Simulation summary

TiMoN (Fdd2, #43) / DFT-r2SCAN (remark: doubtful: it includes the strain energy of another functional's geometry) / total-energy difference E − E(ordered Imma) 1.216 meV per atom
K2Se3 (Cmc21, #36), -3% biaxial strain in the (010) plane / DFT-r2SCAN / electron effective mass m* 0.50 m0
TiMo2NiGe8 (Pm, #6), -1% biaxial strain in the (010) plane / SevenNet-l3i5 (machine-learned potential) / E(ε) − E(0) 1.144 meV per atom / mean in-plane stress (negative in compression) -1.091 GPa
InGaAsBi (Pmm2), +2.4% biaxial strain in the (100) plane / DFT (LDA) / electronic DOS in a window of about ±0.2 eV centered on the Fermi energy 0.194 states/eV per atom
AlB3N4 (Imm2, #44), at 3 GPa / rev-vdW-DF2 (remark: doubtful) / orientationally averaged effective hole mass (harmonic average) 1.127 m0
Ba2SrZr2SnO9 (P3m1), -1% biaxial strain in the (0001) plane / PBE0@PBE / calculated VBM–CBM gap 6.48 eV
galena (PbS) (Fm-3m, #225) / DFT-PBEsol / atomic volume 25.7 Å3/atom [experimental value: volume 26.06 Å³/atom (250 K, diffraction)]
beta-NaFeO2-type MgSiN2, +2% uniaxial strain along [100] / DFT-PBE / calculated VBM–CBM gap 3.88 eV [experimental value: unstrained MgSiN2 (wurtzite-type superstructure, orthorhombic, Pna21): band gap 5.6 eV (powder, X-ray absorption and emission spectroscopy)]
MgZnO2 (P3m1, #156), +2% biaxial strain in the (0001) plane / LAK / E(ε) − E(0) 6.066 meV per atom / mean in-plane stress (negative in compression) 3.846 GPa
Sr2FeTaO6 (P4/mmm, #123), +1.5% uniaxial strain along [100], other dimensions held / DFT-PBEsol / total magnetic moment per atom 0.36 Bohr magnetons per atom
NiAu (C2/m, #12), -3% biaxial strain in the (100) plane / DFT-PBEsol / first-shell Ni bond distance (max.) 2.695 Å / lattice strain Δd/d0 of the (100) planes 3.274 %
Ag2CoSiO4 (Pc, #7) / PBE+U / atomic volume 13.5 Å3/atom
Nb2Cr2CN (P4mm, #99) / DFT (LDA) / atomic volume 10.9 Å3/atom
sudburyite (PdSb), started as P63/mmc / PET-OMat-S (machine-learned potential) / E_f -0.42 eV/atom
Pt2NiCu3 (P-3m1, #164), +2% biaxial strain in the (0001) plane / DFT-PBE / lattice strain Δd/d0 of the (0001) planes -1.702 %
Pb2Zr2Se3Te3 (Amm2) / DFT (LDA) / electronic DOS in a window of about ±0.2 eV centered on the Fermi energy 0.232 states/eV per atom
PtInAl (F-43m, #216) / PET-OMAD-S (machine-learned potential) (remark: without LO-TO splitting) / highest-frequency Γ mode without LO–TO splitting 221 1/cm
Pt3PdGeSi3 (Pm, #6), -1% uniaxial strain along [010] / DFT-r2SCAN / atomic volume 15.3 Å3/atom
SnGe2Si3N8 (Pm, #6), +3.6% biaxial strain in the (001) plane / GLLB-SC / electron effective mass m* 0.33 m0
simple cubic Ge / GFN1-xTB (tight binding) / calculated VBM–CBM gap 0.00 eV
TiWN (P3m1, #156) / SevenNet-0 (machine-learned potential) / C44 96.68 GPa / Poisson's ratio (Hill) 0.336 / speed of sound (longitudinal, polycrystalline) 6.095 km/s / vt (polycrystal) 3.031 km/s / θD from elastic constants 442.9 K
Pt3Ni3Ge2Si (Pm, #6), -1.5% biaxial strain in the (001) plane / PET-OMat-S (machine-learned potential) / atomic volume 13.6 Å3/atom
FeGa2S4, 2D sheet, +2.25% biaxial strain in its plane / MACE-MPA-0 (machine-learned potential) / E(ε) − E(0) 7.074 meV per atom / average in-plane stress (tensile positive) 2.950 N/m
post-perovskite Ga2O3 / WC (remark: doubtful: the pseudopotential, basis or grid may have caused an error) / E_f -1.71 eV/atom [experimental value: Ga2O3 (β, monoclinic, C2/m): formation enthalpy -1089.1 kJ/mol]